## trigonal Hg4SSeTe2 (No. 156)
MACE-MPA-0 (machine-learned potential) results
arithmetic mean of the Voigt and Reuss shear moduli: 13.74 GPa
Hill Young's modulus E_H: 36.78 GPa
second-order elastic constant C11: 58.23 GPa
second-order elastic constant C12: 32.89 GPa
second-order elastic constant C13: 23.78 GPa
second-order elastic constant C33: 64.51 GPa

## tetragonal Al2MnLa3O9 (No. 123)
PET-OMat-S (machine-learned potential) results
arithmetic mean of the Voigt and Reuss shear moduli: 97.10 GPa
Hill Young's modulus E_H: 244.9 GPa
second-order elastic constant C11: 303.6 GPa
second-order elastic constant C12: 116.8 GPa
second-order elastic constant C13: 124.3 GPa
second-order elastic constant C33: 217.2 GPa

## NbFeSb (F-43m)
PET-OMat-S (machine-learned potential) results
arithmetic mean of the Voigt and Reuss shear moduli: 88.31 GPa
Hill Young's modulus E_H: 220.2 GPa
second-order elastic constant C11: 310.1 GPa
second-order elastic constant C12: 62.06 GPa
second-order elastic constant C44: 70.17 GPa
polycrystalline Poisson's ratio ν (Hill average): 0.246

## monoclinic In3Mg3Si2 (No. 6)
PET-MAD-S 1.6 (machine-learned potential) results
arithmetic mean of the Voigt and Reuss shear moduli: 13.10 GPa
Hill Young's modulus E_H: 34.92 GPa

## monoclinic AlGa2InS6 (No. 8)
MACE-MPA-0+D3(BJ) (machine-learned potential) results
arithmetic mean of the Voigt and Reuss shear moduli: 31.49 GPa
Hill Young's modulus E_H: 82.51 GPa
polycrystalline Poisson's ratio ν (Hill average): 0.310
polycrystalline P-wave velocity: 5.406 km s⁻¹
polycrystalline transverse sound velocity: 2.835 km s⁻¹
Debye characteristic temperature from elastic data: 347.3 K

## HgF2 (Fm-3m)
r2SCAN+D4 results
arithmetic mean of the Voigt and Reuss shear moduli: 19.32 GPa
Hill Young's modulus E_H: 54.69 GPa
highest Gamma-point phonon wavenumber of the calculated cell: 377.9 1/cm
polycrystalline Poisson's ratio ν (Hill average): 0.415
polycrystalline P-wave velocity: 3.780 km s⁻¹
polycrystalline transverse sound velocity: 1.438 km s⁻¹

## hcp Al, initial structure: hcp
MACE-MPA-0 (machine-learned potential) results
arithmetic mean of the Voigt and Reuss shear moduli: 18.83 GPa
Hill Young's modulus E_H: 52.21 GPa
energy relative to fcc: 18.20 meV atom⁻¹
expt.: Al (Fm-3m): Young's modulus = 70 GPa (bulk); Al (fcc, Fm-3m): shear modulus = 25 GPa (298 K)

## cubic perovskite CsCaF3 (Pm-3m)
r2SCAN results
arithmetic mean of the Voigt and Reuss shear moduli: 31.30 GPa
Hill Young's modulus E_H: 79.11 GPa
second-order elastic constant C11: 114.4 GPa
second-order elastic constant C12: 26.42 GPa
second-order elastic constant C44: 24.86 GPa
expt.: shear modulus = 30.6 GPa (Voigt average of measured elastic constants), C11 = 102 GPa, C12 = 25.3 GPa, C44 = 25.5 GPa

## monoclinic InB4Sb5 (No. 8)
SevenNet-l3i5 (machine-learned potential) results
arithmetic mean of the Voigt and Reuss shear moduli: 36.16 GPa
Hill Young's modulus E_H: 91.36 GPa
polycrystalline Poisson's ratio ν (Hill average): 0.263
Vickers hardness predicted by an empirical model: 5.460 GPa
polycrystalline P-wave velocity: 4.303 km s⁻¹
polycrystalline transverse sound velocity: 2.439 km s⁻¹

## CsTlPb2F6 (R3)
SevenNet-0 (machine-learned potential) results
arithmetic mean of the Voigt and Reuss shear moduli: 9.59 GPa
Hill Young's modulus E_H: 25.86 GPa
second-order elastic constant C11: 45.32 GPa
second-order elastic constant C12: 29.29 GPa
second-order elastic constant C13: 21.25 GPa
second-order elastic constant C33: 30.70 GPa

## α-MgCl2
PBE+D3(BJ) results
arithmetic mean of the Voigt and Reuss shear moduli: 13.02 GPa
Hill Young's modulus E_H: 32.79 GPa
second-order elastic constant C11: 72.99 GPa
second-order elastic constant C12: 18.58 GPa
second-order elastic constant C13: 7.59 GPa

## tetragonal PbLi2PSb (No. 99)
PET-MAD-S 1.6 (machine-learned potential) results
arithmetic mean of the Voigt and Reuss shear moduli: 7.69 GPa
Hill Young's modulus E_H: 21.59 GPa
second-order elastic constant C11: 62.19 GPa
second-order elastic constant C12: 28.66 GPa
second-order elastic constant C13: 26.89 GPa
second-order elastic constant C33: 49.77 GPa

## Nb2Cu3Ag (R-3m)
PET-OMat-S (machine-learned potential) results
arithmetic mean of the Voigt and Reuss shear moduli: 52.68 GPa
Hill Young's modulus E_H: 141.3 GPa
second-order elastic constant C11: 211.5 GPa
second-order elastic constant C12: 121.5 GPa
second-order elastic constant C13: 111.4 GPa
second-order elastic constant C33: 224.8 GPa

## trigonal AlSc2InN4 (No. 156)
MACE-MPA-0 (machine-learned potential) results
arithmetic mean of the Voigt and Reuss shear moduli: 53.75 GPa
Hill Young's modulus E_H: 143.1 GPa
second-order elastic constant C11: 221.6 GPa
second-order elastic constant C12: 116.3 GPa
second-order elastic constant C13: 107.8 GPa
second-order elastic constant C33: 177.6 GPa

## trigonal NbTi2CP2 (No. 156)
SevenNet-l3i5 (machine-learned potential) results
arithmetic mean of the Voigt and Reuss shear moduli: 69.49 GPa
Hill Young's modulus E_H: 182.5 GPa
second-order elastic constant C11: 238.2 GPa
second-order elastic constant C12: 84.33 GPa
second-order elastic constant C13: 148.6 GPa
second-order elastic constant C33: 248.2 GPa

## diamond cubic Si (Fd-3m), at 3 GPa
GFN1-xTB (tight binding) results
arithmetic mean of the Voigt and Reuss shear moduli: 48.10 GPa
Hill Young's modulus E_H: 125.0 GPa
second-order elastic constant C11: 149.4 GPa
second-order elastic constant C12: 80.62 GPa
second-order elastic constant C44: 60.21 GPa
polycrystalline Poisson's ratio ν (Hill average): 0.299
expt.: Si (A4 (diamond), Fd-3m) at ambient pressure: C44 = 79 GPa (single crystal); Si (Fd-3m) at ambient pressure: shear modulus = 67 GPa (polycrystal, 298 K), Young's modulus = 179 GPa (single crystal, 298 K, whisker); Si (cubic, Fd-3m) at ambient pressure: C12 = 64 GPa (single crystal, 298 K, adiabatic); Si (diamond, Fd-3m) at ambient pressure: C11 = 166 GPa (single crystal, pure), Poisson's ratio = 0.22 (single crystal)